compound, symmetry, case, method, remark, result, lab value
Pb₂CaO₅, No. 15, -, HSE06, -, density 7.147 g/cc; avg. NN distance rNN 2.089 Å; cell length a 7.153 Å; b-axis length 9.861 Å; lattice parameter c 7.714 Å; lattice parameter β (conventional cell) 114.1 deg, -
Cd₄SSe₂Te, No. 160, -, r2SCAN, -, hole effective mass mh* harmonically averaged over directions 0.255 m_e, -
AlCoNi₆, No. 123, -, PBEsol, -, density 8.540 g/cc; avg. NN distance rNN 2.445 Å; cell length a 3.486 Å; lattice parameter c 7.008 Å; average first-shell bond length around the Ni site 2.596 Å, -
VMnInF₆, No. 149, "-3.6% uniaxial strain along [11-20], other dimensions held", r2SCAN, -, net spin moment 0.78 μB per atom, -
Zr3Ti2Si3, Cmcm, -, PET-OMat-S (machine-learned potential), -, lowest Γ-point phonon frequency excluding acoustic modes (imaginary reported as negative) 73.72 cm-1, -
Sr2CaNBi, P4/mmm, -, HSEsol, -, electron band mass 0.11 m_e, -
ReTa₄, No. 87, at 10 GPa, r2SCAN, -, relative volume change -3.886 %, -
AgLaMgSi₂, No. 119, -, PET-MAD-S 1.6 (machine-learned potential), -, formation energy per atom -0.55 eV/atom, -
MnRh5Co2, I4/mmm, -, PBEsol, -, transverse sound velocity vt of the polycrystalline aggregate 3.556 km s⁻¹; Debye temperature ΘD from the average sound velocity 505.8 K, -
FeNi4In5, P4/mmm, -, TM, -, theoretical band gap 0.00 eV, -
triiron silicide (Fe₃Si), No. 225, -, PBEsol, -, elastic tensor component C12 184.6 GPa; elastic tensor component C44 163.8 GPa; largest atomic spin magnetic moment 2.485 μB; Poisson's ratio νH in the Hill approximation 0.288, "C12 = 156 GPa (single crystal, 293 K, ultrasonic), C44 = 135 GPa (single crystal, 293 K, ultrasonic), ordered moment = 1.35 μB (DO3 ordered, for Fe, polarized neutron diffraction)"
Al₅Co₄Mo, No. 123, -2% biaxial strain in the (100) plane, WC, "doubtful: the average over energy may be far from the value at the Fermi level itself, and can even change the other way", density of states within about 0.2 eV of the Fermi energy 0.608 states/eV per atom, -
NiPdGe₂, No. 11, at 3 GPa, PBEsol, -, density of states within about 0.2 eV of the Fermi energy 0.322 states/eV per atom, -
potassium metatantalate (KTaO₃), No. 227, -, PBEsol, -, electron band mass 0.65 m_e, "KTaO3 (phase not stated): electron mass = 0.8 m_e (n-type, slightly oxygen-deficient, from transport, transport measurements)"
SnFe₂U₂, No. 127, -, PBEsol, -, V/N 17.1 Å³/atom, volume = 18.34 Å³/atom (diffraction)
CuSr₂O₂I, No. 166, -2.4% biaxial strain in the (0001) plane, LDA, -, V/N 21.9 Å³/atom, -
PbRb₂Cl₄, No. 12, -, BEEF-vdW, -, V/N 34.9 Å³/atom, -
K2TiBr4I2, C2/m, at 6 GPa, WC, doubtful, electron band mass 0.98 m_e, -
Mo₂W₂S₂Te₅Se, No. 8, +3% biaxial strain in the (001) plane, HSE06+D3, -, V/N 23.9 Å³/atom, -
Zr₃TiSSe₇, No. 156, -, rVV10, -, V/N 24.8 Å³/atom, -
CeZnPO, R-3m, -0.75% biaxial strain in the (10-10) plane, PBEsol, -, strain along the (10-10) plane normal 0.520 %, -
NiPtAl12, P-1, -, vdW-DF, -, density of states within about 0.4 eV of the Fermi energy 0.358 states/eV per atom, -
baddeleyite-type titanium(IV) oxide, No. 14, +2% uniaxial strain along [010], PBEsol, -, theoretical band gap 2.09 eV, "unstrained TiO2 (anatase, I41/amd): band gap = 3.2 eV"
cadmium monosulfide (CdS), No. 160, +1.5% uniaxial strain along [1-100], TASK, -, theoretical smallest valence-to-conduction band gap at the same k-point 2.649 eV, unstrained CdS (P63mc): band gap = 2.4 eV (295 K)
Ga₃In₃P₅As, No. 156, -1% uniaxial strain along [1-100], r2SCAN, -, cell length a 4.013 Å; lattice parameter c 19.89 Å; density 4.661 g/cc; avg. NN distance rNN 2.421 Å; distance from phosphorus to the closest atom in its first coordination shell 2.351 Å; maximum distance from P to its first-shell neighbors 2.555 Å, -
SnCdPb₃Te₅, No. 160, R3m order with 29% unlike pairs, PBEsol, -, theoretical band gap 0.26 eV, -
NiCoRu₂Si₄, No. 65, +1% biaxial strain in the (010) plane, r2SCAN, "doubtful: the average over energy may be far from the value at the Fermi level itself, and can even change the other way", density of states within about 0.2 eV of the Fermi energy 0.610 states/eV per atom, -
Ga₇InSe₅S₃, No. 156, -, PET-MAD-S 1.6+D3(BJ) (machine-learned potential), -, VRH shear modulus G 20.58 GPa; E_Hill 51.67 GPa; elastic tensor component C11 101.5 GPa; elastic tensor component C12 29.60 GPa; elastic tensor component C13 11.62 GPa; elastic tensor component C33 42.57 GPa, -
PdV₂Si₂, No. 127, -0.75% biaxial strain in the (001) plane, r2SCAN, -, cell length a 6.210 Å; lattice parameter c 3.436 Å; density 6.627 g/cc; avg. NN distance rNN 2.393 Å; distance from palladium to the closest atom in its first coordination shell 2.431 Å; maximum distance from Pd to its first-shell neighbors 2.431 Å, -
PdPt₂IrSi₄, No. 6, -1% biaxial strain in the (010) plane, WC, -, density of states within about 0.2 eV of the Fermi energy 0.237 states/eV per atom, -
GaSb₂Se, No. 12, started as C2/m, HLE16, -, theoretical band gap 0.71 eV, -
C6H4S4, P-1, at 4 GPa, PET-OMat-S+D3(BJ) (machine-learned potential), -, lowest Γ-point phonon frequency excluding acoustic modes (imaginary reported as negative) 18.07 cm-1, -